formula & space group & system & method & result & lab value \\
\hline
W4SSe7 & Cm & - & r2SCAN+D3(BJ) & m$_{e}$* 0.54 m_0 & - \\
AlN & - & - & HSEsol & computed widest DOS gap near the Fermi level E$_{F}$ 5.367 eV; computed E$_{gap}$ (HOMO-LUMO) 5.367 eV & band gap 6.2 eV (2H, 300 K) \\
NaHg2 & P6/mmm & (10-11) surface, 10.7 Å film & r2SCAN+D4+SOC & mean density of states in a window of roughly ±0.2 eV centred on E$_{F}$ 0.394 states/eV per atom & - \\
Cd2ZnSeTe2 & P3m1 & (11-20) surface, 4.4 Å film & DFT (PBEsol) & nearest-neighbor distance averaged over all atoms 2.573 Å; film thickness (nucleus to nucleus) 2.993 Å; shortest interatomic distance d$_{min}$ 2.557 Å & - \\
orthorhombic Ti$_{2}$N$_{2}$O & Cmc2$_{1}$, orthorhombic & - & SevenNet-0 (machine-learned potential) & atomic volume 16.5 Å3/atom & - \\
beta-GaAlO$_{3}$(100) & - & 17.5 Å film & HSE06@PBE & electron affinity 3.16 eV & - \\
tetragonal CaPd$_{2}$Si$_{2}$ & I4/mmm, tetragonal & As substitutional on Si (AsSi), 1 in 10 & DFT (PBEsol) & energy of substitution 0.03 eV & - \\
GaPO4 & C2221 & - & hybrid DFT (HSE06) & computed energy band gap 6.55 eV & GaPO4 (P3121): band gap 7.1 eV \\